How well do first-principles methods describe Pd13Te3 (Fd-3m)?

### Lattice constant a
| source | value | notes |
|---|---|---|
| r2SCAN | 12.79 Å | calculated |
| measured | 12.668 Å | diffraction |

### Volume
| source | value | notes |
|---|---|---|
| r2SCAN | 16.34 Å³/atom | calculated |
| measured | 15.88 Å³/atom | diffraction |